Simulation summary

Formula	Symmetry	Case	Theory	Remark	Result	lab value
delta1-molybdenum mononitride	-	+2.4% biaxial strain in the (0001) plane, other dimensions held	DFT (LDA)	-	lowest zone-center optical phonon frequency (negative if imaginary) 468.7 cm-1	-
NbWMo	P3m1	-2% biaxial strain in the (0001) plane	DFT-PBEsol	-	ε$_{⊥}$ (normal to the (0001) plane) 2.397 %	-
PdCdSi	Fmmm	at 4.5 GPa	DFT-PBEsol	-	length of lattice vector a 5.408 Å; unit-cell edge length b 7.823 Å; unit cell dimension c 9.141 Å; density 8.482 g/cm^3; nearest-neighbor distance averaged over all atoms 2.610 Å; smallest first-neighbour distance of palladium 2.570 Å	-
Ga$_{3}$Al$_{3}$P$_{2}$As$_{4}$	P3m1	+3.38% shear strain between [1-100] and [0001]	DFT-PBE	-	harmonic mean of the directional hole effective masses 0.206 m0	-
RbTi$_{2}$CP	P4mm	-	DFT-PBE	doubtful: it includes the strain energy of another functional's geometry	ΔE$_{f}$ -0.4 eV atom⁻¹	-
anatase (titania)	-	+3% biaxial strain in the (001) plane	DFT-PBEsol	-	average volume per atom 12 Å3/atom	unstrained TiO2 (I41/amd): volume 11.17 Å³/atom (diffraction)
PtPd$_{4}$CoSi$_{3}$	Pm	+6.75% shear strain between [001] and [010]	DFT-PBEsol	-	nearest-neighbor distance averaged over all atoms 2.399 Å; smallest first-neighbour distance of platinum 2.521 Å; longest Pt bond length in the first coordination shell 2.931 Å	-
GeBi$_{2}$Se$_{2}$Te$_{2}$	-	ultrathin sheet	DFT-PBE	doubtful	E$_{vac}$ − E$_{CBM}$ 4.6 eV	-
AlB$_{3}$N$_{4}$	Imm2	-	r2SCAN+D3(BJ)	-	length of lattice vector a 2.629 Å; unit-cell edge length b 13.44 Å; unit cell dimension c 4.685 Å; density 2.317 g/cm^3; nearest-neighbor distance averaged over all atoms 1.494 Å	-
ordered AlSe$_{0.5}$S$_{0.5}$	P6$_{3}$mc	-	PBE+D3(BJ)	-	B$_{0}$ 33 GPa	-
niobium(V) oxide	C2/m	-	HSE03	-	calculated smallest valence-to-conduction band gap at the same k-point 3.892 eV	Nb2O5 (orthorhombic, Pbam): band gap 3.5 eV
Na5AgTe3	P-62m	-	DFT-r2SCAN	-	ΔE$_{f}$ -0.8 eV atom⁻¹	-